Computed values

When tetragonal GeScSbSe2Te2 (I-4m2) (-1.2% uniaxial strain parallel to [001]) is calculated with DFT-r2SCAN, the cell parameter a is 5.775 Å, the lattice parameter c is 11.66 Å, the theoretical density is 5.573 g/cc, the average distance from each atom to its closest neighbor is 2.812 Å, the shortest Se–neighbor distance in the first coordination shell is 2.737 Å and the distance from Se to its farthest first-shell neighbor is 2.893 Å.
We ran PET-MAD-S 1.6+D3(BJ) (machine-learned potential) on rhombohedral TlGa3AlN5 (R3m) and found that its Hill-averaged shear modulus GH is 89.18 GPa, its Hill Young's modulus EH is 228.8 GPa, its elastic stiffness coefficient c11 is 316.9 GPa, its elastic stiffness coefficient c12 is 107.2 GPa, its elastic stiffness coefficient c13 is 86.44 GPa and its elastic stiffness coefficient c33 is 389.6 GPa.
We ran SCAN on Zr2CS MAX phase (P63/mmc) (at 2.5 GPa) and found that its electronic density of states near the Fermi level (within about 0.2 eV) is 0.191 states/eV per atom.
When InP is calculated with RPBE, the direction-averaged hole mass mh (harmonic mean) is 0.144 mₑ. Measurements on InP (F-43m) find a hole mass of 0.6 m_e (298 K, density-of-states).
When monoclinic ordered Sc0.6In0.4N (C2/m) (-1.5% uniaxial strain parallel to [001]) is calculated with PET-OMat-S+D3(BJ) (machine-learned potential), the E_strained − E_unstrained is 2.591 meV atom⁻¹ and the uniaxial stress (+ tensile, − compressive) is -4.754 GPa.
When orthorhombic ordered Hf0.5Ti0.5Ge (Cmmm) (+1.5% uniaxial strain parallel to [010]) is calculated with DFT-PBE, the electronic density of states near the Fermi level (within about 0.2 eV) is 0.505 states/eV per atom, the E_strained − E_unstrained is 1.022 meV atom⁻¹ and the uniaxial stress (+ tensile, − compressive) is 1.312 GPa.
We ran AM05 on tetragonal Sr2TiRuO6 (P4/mmm) (under 1.5 GPa pressure) and found that its net spin moment is 0.0 μB/atom.
When orthorhombic Sn4Ge2HfSiO16 (Fmmm) (+3.6% [001]/[010] shear strain) is calculated with DFT-PBE, the me* is 0.22 mₑ.
We ran DFT (LDA) on rhombohedral CoAg2Al2 (R-3m) (spin-polarized, FM) and found that its electronic density of states near the Fermi level (within about 0.4 eV) is 0.558 states/eV per atom, its spin polarisation near the Fermi level is -13.72 % and its largest local magnetic moment (spin contribution) is 0.417 μ_B.
When a two-dimensional (2D) nanosheet of SnAsSe (constrained to the GeAsSe lattice) is calculated with DFT-PBEsol, the ionization energy is 5.0 eV.
We ran DFT-r2SCAN on TaNbCN (P4/mmm) (+2.4% biaxial strain in the (001) plane, other dimensions held) and found that its average distance from each atom to its closest neighbor is 2.224 Å, its shortest Nb–neighbor distance in the first coordination shell is 2.224 Å and its distance from Nb to its farthest first-shell neighbor is 2.271 Å.
When rhombohedral CdCo2SnO6 (R3) is calculated with mBJ, the me* is 1.66 mₑ.
We ran DFT (LDA) on SrRh2 (Fd-3m) (remark: without LO-TO splitting) and found that its maximum zone-center phonon frequency (no LO-TO splitting) is 248 cm⁻¹.
When monoclinic Zn3SSeTe (Cm) (-0.8% uniaxial strain parallel to [010]) is calculated with PBEsol+D3(BJ), the calculated minimum direct band gap is 0.861 eV.
When cubic perovskite NaMgF3 is calculated with DFT-PBE (remark: doubtful: it includes the strain energy of another functional's geometry), the E_f is -3.2 eV/atom. Experiment gives NaMgF3 (Pnma) a formation enthalpy of -1716 kJ/mol, or -3.557 eV/atom (298 K).
When orthorhombic Si3CO8 (Cmmm) is calculated with DFT-PBEsol, the cell parameter a is 5.900 Å, the b-axis lattice constant is 5.938 Å, the lattice parameter c is 5.188 Å, the theoretical density is 4.097 g/cc and the average distance from each atom to its closest neighbor is 1.690 Å.